Computed values

Task: estimate the MACE-MPA-0+D3(BJ) (machine-learned potential) result for gray Se.
Answer: Voigt–Reuss–Hill shear modulus 7.22 GPa, aggregate Young's modulus Y (VRH) 19.41 GPa, C11 25.30 GPa, C12 12.84 GPa, C13 18.75 GPa and C33 48.70 GPa
Measurements on it find a shear modulus of 9 GPa, a Young's modulus of 24 GPa, a C11 of 18.6 GPa (trigonal, single crystal, 298 K), a C12 of 7.1 GPa (hexagonal, single crystal, 300 K), a C13 of 20.2 GPa (at room temperature, on a single crystal) and a C33 of 76.1 GPa (trigonal, single crystal, 298 K).

Q: What does PET-OMat-S (machine-learned potential) give for Ag2CuInS4 in Ama2, orthorhombic?
A: The bulk elastic modulus is 60 GPa.

Task: estimate the PBEsol+DMFT result for TiFe3Al2 in P4/mmm (-1.2% biaxial strain in the (001) plane).
Answer: largest long-lived d-shell local moment in the paramagnetic state 0.766 μB, maximum equal-time d-shell moment 1.791 μB and ratio of the quasiparticle effective mass to the band mass 1.683

Q: What does GLLB-SC give for N in C2/m, monoclinic (pressure: 1.5 GPa) (remark: doubtful: the differences between the cells may be largely numerical noise or rounding)?
A: The direction-averaged hole mass mh (harmonic mean) is 5.053 m_e.

Q: What does HSE03 give for Au4MnTe4 in I-42m?
A: The magnetization M is 0.46 Bohr magnetons per atom.

Task: estimate the r²SCAN result for Ru2Al3 in I4/mmm, tetragonal.
Answer: average volume per atom 13.5 A^3/atom

Task: estimate the HSE06 result for TlGaF6 in R-3, rhombohedral.
Answer: theoretical min. direct gap 4.959 eV

Task: estimate the r²SCAN result for CuNiO2 in Pmmm, orthorhombic (uniaxial strain ε = -0.5% along [010]).
Answer: theoretical energy gap 0.00 eV
As measured, CuNiO2 (phase not stated) has a band gap of 2.4 eV (sol-gel film, grain size 115 nm).

Task: estimate the r²SCAN result for MgCoSn2O6 in R3.
Answer: maximum site-projected spin moment 2.634 μB

Task: estimate the GGA-PBEsol result for ScMnS3 in Pnma, orthorhombic.
Answer: average volume per atom 16.7 A^3/atom

Task: estimate the r²SCAN result for Pb2Zn5S7 in R3m.
Answer: theoretical density 4.994 g/cc, mean nearest-neighbor separation 2.425 Å, unit-cell parameter a 3.872 Å, lattice constant c 74.18 Å and mean Pb-site bond distance (CN = 4) 2.819 Å

Q: What does GGA-PBEsol give for In3AlNAs3 in P3m1?
A: The average volume per atom is 23.4 A^3/atom.

Q: What does r²SCAN give for SrMn3O4 in P4/mmm?
A: The average volume per atom is 13.7 A^3/atom.

Task: estimate the SCAN+rVV10 result for Na3ReH6 in Fm-3m.
Answer: DOS near EF (about ±0.2 eV) 0.396 states/eV per atom, spin polarisation near the Fermi level -100 % and maximum site-projected spin moment 1.874 μB

Q: What does HSE06 give for WPt6Ti5 in Cmmm, orthorhombic?
A: The average volume per atom is 15.1 A^3/atom.

Task: estimate the r²SCAN result for Ta2Nb4FeIr in Pm.
Answer: average volume per atom 16.6 A^3/atom

Q: What does HSE06 give for Re2S2SeTe in Pm, monoclinic?
A: The DOS near EF (about ±0.2 eV) is 0.244 states/eV per atom.

Q: What does HSEsol give for Sr6ZnAl in Cmmm, orthorhombic?
A: The theoretical energy gap is 0.00 eV.

Task: estimate the r²SCAN result for CrTiBr5 in Immm, orthorhombic.
Answer: magnetization M 0.71 Bohr magnetons per atom

Task: estimate the vdW-DF3-opt2 result for Sc2Ti2BiSb in I4mm.
Answer: DOS near EF (about ±0.2 eV) 1.196 states/eV per atom

Q: What does r2SCAN+D4 give for C30H36Br2N2O4 in P-1 (at 1.5 GPa)?
A: The CBM effective mass is 3.15 m_e.

Q: What does PET-OMat-S (machine-learned potential) give for MgCePt2P2 in P-3m1 (remark: without LO-TO splitting)?
A: The ω_max(Γ) is 298 1/cm.

Q: What does GGA-PBEsol give for CoNb in Pm-3m, cubic?
A: The average volume per atom is 14.1 A^3/atom.

Task: estimate the r²SCAN result for CoPdS2 in P-6m2.
Answer: DOS near EF (about ±0.2 eV) 0.638 states/eV per atom, average band velocity magnitude at EF 3.503 10⁵ m/s, Voigt–Reuss–Hill shear modulus 45.50 GPa, aggregate Young's modulus Y (VRH) 121.3 GPa, C11 155.1 GPa and C12 79.15 GPa